Simulation summary

ScNbO4 in P21212 by BLYP (remark: doubtful: it includes the strain energy of another functional's geometry) -> ΔHf -3.21 eV atom⁻¹
ordered TaSi0.5Ge1.5 in Amm2 by PET-MAD-S 1.6 (machine-learned potential) -> mean atomic volume 15.6 Å³ per atom
CsBaSb in P63/mmc by PBEsol -> electron effective mass 0.24 mₑ
Sr2CdSi in Amm2 by r2SCAN -> mean atomic volume 31.9 Å³ per atom
MgZnSe2 in P-421m, 2 + 2 superlattice by HSE06 -> electron effective mass 0.19 mₑ
CaF2 in Fm-3m by HSE06+BSE -> EB of the lowest-lying direct exciton 1.420 eV, lowest dipole-allowed exciton energy 8.178 eV, BSE refractive index at 589 nm 1.574 [experiment: exciton binding energy = 1 eV (single crystal, from exciton peak to conduction band bottom, spectra accuracy about 0.6 eV, X-ray emission/quantum yield spectra), refractive index = 1.431 (at 800 nm)]
ordered Ba0.5Ca0.5Ag2Ge2 in P4/nmm, 2 + 2 superlattice by PET-MAD-S 1.6 (machine-learned potential) -> isotropic shear modulus μ (Hill approximation) 31.54 GPa, Young's modulus (Voigt–Reuss–Hill average) 81.79 GPa, Poisson's ratio νH in the Hill approximation 0.297, polycrystalline longitudinal sound velocity 3.977 km/s, S-wave velocity of the polycrystalline material 2.139 km/s, ΘD (elastic) 255.0 K
C15 LaOs2 in Fd-3m by HSE06 -> mean atomic volume 19.0 Å³ per atom [experiment: volume = 19.29 Å³/atom (diffraction)]